Calculated properties

When tetragonal LiSbTe<sub>2</sub> (P-42<sub>1</sub>m, No. 113) is calculated with hybrid DFT (HSE06), the theoretical band gap E<sub>g</sub> is 0.0 eV.
When rhombohedral Ti<sub>3</sub>NbN<sub>4</sub> (titanium niobium nitride) (R-3m, No. 166) is calculated with WC, the theoretical band gap E<sub>g</sub> is 0.0 eV.
We ran PBEsol+U on TiSiO4 (Cmmm) and found that its theoretical band gap E<sub>g</sub> is 1.5 eV.
We ran DFT-LDA on the (11-20) surface of Ag5In3 (P-3m1) (6.2 Å film) and found that its theoretical band gap E<sub>g</sub> is 0.0 eV.
When the (11-20) surface plane of rhombohedral dimolybdenum nitride (Mo<sub>2</sub>N) (R-3m, No. 166) (slab thickness = 7.2 Å) is calculated with RPBE, the theoretical band gap E<sub>g</sub> is 0.0 eV. Experimentally, bulk Mo2N (phase not stated) has a band gap of 0 eV (a metal, no gap).
We ran PBEsol+D3 on a sheet of CdCl2 (R-3m) (1 layer) and found that its theoretical band gap E<sub>g</sub> is 4.0 eV. In the lab, bulk CdCl2 (R-3m) shows a band gap of 6.4 eV (single crystal, near-normal-incidence reflectance).
We ran DFT (r2SCAN) on the (010) surface of BaSrZn2O2S2 (Amm2) (3.9 Å film) and found that its theoretical band gap E<sub>g</sub> is 3.1 eV.
We ran HSE06@PBE on the (010) surface plane of monoclinic sodium hydroxide (slab thickness = 6.8 Å) and found that its theoretical band gap E<sub>g</sub> is 4.3 eV.
When the (10-10) surface plane of 4H-silicon carbide (H-terminated 10.7 Å slab) is calculated with PBE+D3, the theoretical band gap E<sub>g</sub> is 2.6 eV. Experimentally, bulk SiC (4H, P63mc) has a band gap of 3.26 eV (indirect).
When tetragonal YBiV<sub>2</sub>O<sub>8</sub> (yttrium bismuth vanadium oxide) (I-4m2, No. 119) is calculated with GW (G0W0 from PBEsol), the theoretical band gap E<sub>g</sub> is 4.4 eV. As measured, Bi0.5Y0.5VO4 (alloy, I41/amd) has a band gap of 2.7 eV (diffuse reflectance onset).
We ran HSE06@PBE on the (101) surface plane of tetragonal cadmium indium selenide (CdIn<sub>2</sub>Se<sub>4</sub>) (I-42m, No. 121) (slab thickness = 5.2 Å) and found that its theoretical band gap E<sub>g</sub> is 2.2 eV. As measured, bulk CdIn2Se4 (phase not stated) has a band gap of 1.55 eV (298 K).
When orthorhombic Mg<sub>2</sub>CrMoO<sub>8</sub> (magnesium chromium molybdenum oxide) (Amm2, No. 38) is calculated with HSEsol, the theoretical band gap E<sub>g</sub> is 4.0 eV.